| Crystal | Space group | System | observed | Theory | Remark | Result |
|---|---|---|---|---|---|---|
| Si2VZr | Pmmm | - | - | PBEsol | doubtful: it includes the strain energy of another functional's geometry | ΔHf -0.4 eV atom⁻¹ |
| CdMnSSe | R3m | - | - | HSE06 | not the ground state | highest spin magnetic moment among all atomic sites 4.434 μB |
| NbSi6Ta2 | C222 | - | - | MACE-MPA-0 (machine-learned potential) | - | arithmetic mean of the Voigt and Reuss shear moduli 154.3 GPa; E_Hill 383.1 GPa; Poisson's ratio (Voigt–Reuss–Hill average) 0.241; longitudinal wave speed cL in a polycrystal 7.557 km/s; transverse wave speed cT in a polycrystalline solid 4.415 km/s; Debye temperature ΘD from the average sound velocity 597.5 K |
| CaF2 | P4_2/mnm | at 2.5 GPa | - | PBEsol+D3(BJ) | - | enthalpy referenced to the fluorite-type polymorph 153.3 meV atom⁻¹ |
| InGa4N5 | R3m | +1.5% shear strain between [11-20] and [1-100] | In0.20Ga0.80N (alloy, P63mc): band gap 2.4 eV (film, 298 K, n-type, corrected for Fermi energy using interpolated electron mass, resonant Raman scattering) | PBE | - | computed bandgap 0.5 eV |
| CrI3 | - | atomically thin sheet | - | PBE | - | magnetic moment 0.8 μ_B/atom |
| AsGa2P | C2 | on the lattice of In2PAs | - | GFN1-xTB (tight binding) | - | lowest ω_opt(Γ) (< 0 if imaginary) 69.11 1/cm |
| B2 RuZr | Pm-3m | at 6 GPa | RuZr (Pm-3m) at ambient pressure: a = 3.25 Å (diffraction) | PBE | - | unit-cell edge length a 3.232 Å; mass per unit volume 9.458 g/cc; avg. NN distance rNN 2.799 Å; minimum first-shell coordination distance d_min of Zr 2.799 Å; maximum first-shell Zr–neighbour separation r_max 2.799 Å; relative volume variation -3.017 % |
| MoS4W | P-6m2 | +1.2% biaxial strain in the (0001) plane | unstrained MoS4W (alloy, P63/mmc): band gap 1.4 eV (photoluminescence at ambient conditions) | GW (G0W0@LDA) | - | computed bandgap 1.2 eV |
| CGeSi6 | Pm | +2.4% uniaxial strain along [010] | - | RPBE | - | computed bandgap 0.0 eV |
| BInSb2 | P-4m2 | -1% biaxial strain in the (001) plane | - | PET-OMAD-S (machine-learned potential) | without LO-TO splitting | highest optical phonon frequency at Γ 496 1/cm |
| VMoSe2Te2 | P3m1 | - | - | PBE+D3(BJ) | - | density of states within about 0.2 eV of the Fermi energy 0.280 states/eV per atom; spin polarisation in the vicinity of the Fermi level -39.64 %; highest spin magnetic moment among all atomic sites 0.771 μB |